DFT results

When Mg2SiO4 in P-3m1 is calculated with SevenNet-0+D3(BJ) (machine-learned potential), the volume is 10.5 Å³/atom. As measured, Mg2SiO4 (Pnma) has a volume of 10.34 Å³/atom (diffraction).
We ran r²SCAN on Al7Zn2 in P-31m and found that its volume is 15.7 Å³/atom.
We ran MACE-MPA-0 (machine-learned potential) on Ca2Cu4SiAs3 in P-4m2 and found that its volume is 17.6 Å³/atom.
When CuSrAs in P-6m2 is calculated with PBEsol, the volume is 21.8 Å³/atom.
When Nd2Ni2Al in Immm is calculated with SevenNet-0 (machine-learned potential), the volume is 20.3 Å³/atom.
When PdPtS4 in C2/m is calculated with HSE06+D3(BJ), the volume is 16.5 Å³/atom.
When PdNi3Ti2Si2Ge2 in C2 is calculated with r²SCAN, the volume is 13.9 Å³/atom.
When In4AuCu in I422 is calculated with GAM, the volume is 22.4 Å³/atom.